Simulation summary

compound; space group; system; method; remark; result; expt.
In2Ga2P3As; Fmm2; neutral interstitial As, 32-atom supercell; PBE0; -; "computed widest gap near the Fermi level 0.937 eV; computed gap between filled and empty levels 0.937 eV; net spin moment of the cell 1 μB; largest spin moment on one atom 0.188 μB"; -
magnesium zinc sulfide Mg2Zn5S7; R3m; neutral Zn monovacancy (site 1 of 5), 42-atom supercell; PBEsol+D3; doubtful: the moment doesn't fit the electron count, so bands are partly filled on this k-mesh; "computed widest gap near the Fermi level 2.125 eV; computed gap between filled and empty levels 0.000 eV"; -
Ga3Al5N4P4; Pm; neutral Ga monovacancy (next to 3 N), 32-atom supercell; r2SCAN+D3(BJ); -; "computed widest gap near the Fermi level 0.591 eV; computed gap between filled and empty levels 0.000 eV"; -
Pb6SnSe4Te3; Cm; neutral Se monovacancy (site 2 of 4), 42-atom supercell; r2SCAN meta-GGA; -; "computed widest gap near the Fermi level 0.368 eV; computed gap between filled and empty levels 0.335 eV"; -
CdAl2S3Se; P1; substitutional P impurity at the Se site, 1/5 substitution; HSE06 hybrid DFT; -; "computed widest gap near the Fermi level 2.193 eV; computed gap between filled and empty levels 2.193 eV; net spin moment of the cell 1 μB; largest spin moment on one atom 0.480 μB"; -
Zn6SSe5; R3; -; r2SCAN+D4; -; "computed widest gap near the Fermi level 2.018 eV; computed gap between filled and empty levels 2.018 eV"; -
1T-titanium disulphide; -; -; HISS; -; "computed widest gap near the Fermi level 0.955 eV; computed gap between filled and empty levels 0.955 eV"; band gap = 0.3 eV (CdI2 type, single crystal)
CaCdPH; P63mc; substitutional Lu impurity at the Ca site, 1/8 substitution; optB88-vdW; -; "computed widest gap near the Fermi level 1.080 eV; computed gap between filled and empty levels 0.000 eV"; -
ordered Sc0.5In0.5N; C2/c; neutral Sc antisite on the In site, 32-atom supercell; DD-r2SCANH; -; "computed widest gap near the Fermi level 2.742 eV; computed gap between filled and empty levels 2.742 eV"; -
K2MgC2O6; R-3m; neutral O monovacancy, 44-atom supercell; DFT (PBEsol); -; "computed widest gap near the Fermi level 2.934 eV; computed gap between filled and empty levels 2.934 eV"; -
Zn8S4Se3Te; P3m1; -; r2SCAN+D4; -; "computed widest gap near the Fermi level 0.749 eV; computed gap between filled and empty levels 0.749 eV"; -
Fr2NiCl6; Fm-3m; neutral Cl vacancy, 36-atom cell; DD-r2SCANH; -; "computed widest gap near the Fermi level 2.855 eV; computed gap between filled and empty levels 2.855 eV; net spin moment of the cell 1 μB; largest spin moment on one atom 1.297 μB"; -
scandium aluminum nitride Sc4Al3N7; R3m; -; r2SCAN+rVV10; -; "computed widest gap near the Fermi level 0.670 eV; computed gap between filled and empty levels 0.670 eV"; -
Pb5SnS5Se; Pm; neutral S monovacancy (site 3 of 5), 24-atom supercell; HSE06 hybrid DFT; -; "computed widest gap near the Fermi level 0.411 eV; computed gap between filled and empty levels 0.266 eV"; -
MgCu2SiS4; Pmn21; Ga substituting for Cu, 1 in 8; DFT (PBEsol); -; "computed widest gap near the Fermi level 1.436 eV; computed gap between filled and empty levels 1.436 eV"; undoped MgCu2SiS4 (Pmn21): band gap = 3.2 eV (powder, UV/Vis/NIR diffuse reflectance)
Cd4Al6O12S; I-43m; neutral Cd antisite on the Al site, 46-atom supercell; GW (G0W0 from r2SCAN); -; computed widest gap near the Fermi level 2.361 eV; -
lead mercury telluride Pb7HgTe8; Pmmm; -; HSE06 hybrid DFT; -; "computed widest gap near the Fermi level 0.424 eV; computed gap between filled and empty levels 0.424 eV"; -
aluminum tin tungsten oxide Al2SnWO8; Cm; substitutional Sb impurity at the Sn site, 1/4 substitution; r2SCAN meta-GGA; -; "computed widest gap near the Fermi level 2.040 eV; computed gap between filled and empty levels 0.118 eV"; -
ordered ZnS0.5Se0.5; Pm; -; mBJ; -; "computed widest gap near the Fermi level 3.092 eV; computed gap between filled and empty levels 3.092 eV"; -
Hf2Sn2S5Se3; P3m1; substitutional In impurity at the Sn site (next to 3 S and 3 Se), 1/6 substitution; HSE06+D3(BJ); -; "computed widest gap near the Fermi level 1.204 eV; computed gap between filled and empty levels 0.000 eV"; -
lanthanum niobium oxide La2NbO5; I4/m; substitutional Ta impurity at the Nb site, 1/4 substitution; r2SCAN0; -; "computed widest gap near the Fermi level 3.610 eV; computed gap between filled and empty levels 3.610 eV"; -
Hf2ZrS2Se4; P-3m1; substitutional Nb impurity at the Zr site, 1/4 substitution; HSE06+D3(BJ); -; "computed widest gap near the Fermi level 0.282 eV; computed gap between filled and empty levels 0.000 eV"; -
Ba2InSbSe5; P21; -; HSE06 hybrid DFT; -; "computed widest gap near the Fermi level 1.433 eV; computed gap between filled and empty levels 1.433 eV"; Ba2InSbSe5 (Cmc21): band gap = 1.92 eV (powder)
Na3WO4Cl; P4/nmm; -; WC; -; "computed widest gap near the Fermi level 4.684 eV; computed gap between filled and empty levels 4.684 eV"; -
Cd2OS; Cm; Se substituting for S (site 1 of 2), 12.5% Se; HSE06 hybrid DFT; -; "computed widest gap near the Fermi level 1.036 eV; computed gap between filled and empty levels 1.036 eV"; -
ordered GaP0.5As0.5; Pm; substitutional Se impurity at the P site (site 2 of 4), 25% Se-doped; r2SCAN meta-GGA; -; "computed widest gap near the Fermi level 0.834 eV; computed gap between filled and empty levels 0.000 eV"; undoped GaP0.5As0.5 (alloy, F-43m): band gap = 2.0 eV (300 K)
tungsten dinitride (WN2); Fd-3m; -; TPSSh; -; "computed widest gap near the Fermi level 1.245 eV; computed gap between filled and empty levels 1.245 eV"; -
strontium aluminum bismuth oxide Sr2AlBiO6; P21/c; neutral O monovacancy (site 3 of 3), 40-atom supercell; r2SCAN+D3(BJ)-ATM; -; "computed widest gap near the Fermi level 1.482 eV; computed gap between filled and empty levels 1.482 eV"; -
Al3P2As; P-4m2; -; HSE06 hybrid DFT; -; "computed widest gap near the Fermi level 2.136 eV; computed gap between filled and empty levels 2.136 eV"; -
hexagonal cadmium(II) selenide; -; -; r2SCAN50; -; "computed widest gap near the Fermi level 3.972 eV; computed gap between filled and empty levels 3.972 eV"; band gap = 1.7 eV (bulk)
silver zinc indium sulfide AgZn2InS4; I-42m; substitutional Se impurity at the S site, 1/16 substitution; vdW-DF-C09; -; "computed widest gap near the Fermi level 1.080 eV; computed gap between filled and empty levels 1.080 eV"; undoped Ag0.5In0.5ZnS2 (alloy): optical gap = 1.95 eV (solid solution of ZnS and AgInS2)
ordered SiS0.5Se1.5; Cm; substitutional Cl impurity at the Se site (site 3 of 3), 1/18 substitution; rVV10; doubtful: the moment doesn't fit the electron count, so bands are partly filled on this k-mesh; "computed widest gap near the Fermi level 1.304 eV; computed gap between filled and empty levels 0.000 eV"; -